Computed values

K4AuOBr (Cmcm) / r2SCAN+rVV10 / magnitude of the Br quadrupole coupling constant 14.6 MHz / highest ν_NQR(Br) 7.29 MHz
PdSnSe2 (Pmn21, orthorhombic) / DFT (r2SCAN) / electronic DOS at the Fermi energy 0.23 per eV per atom
ordered Hf0.5Ti0.5O2 (Cmmm, orthorhombic) / DFT (r2SCAN) / formation energy from the elements -3.50 eV/atom; vs measured: HfTiO4 (orthorhombic alpha-PbO2 type, disordered, Pbcn): formation enthalpy = -2034 kJ/mol (powder, 298 K, oxide-melt solution calorimetry with tabulated oxide enthalpies)
Fr3GaF6 (Fm-3m, cubic) / DFT (r2SCAN) / r2SCAN band gap without spin-orbit coupling 6.24 eV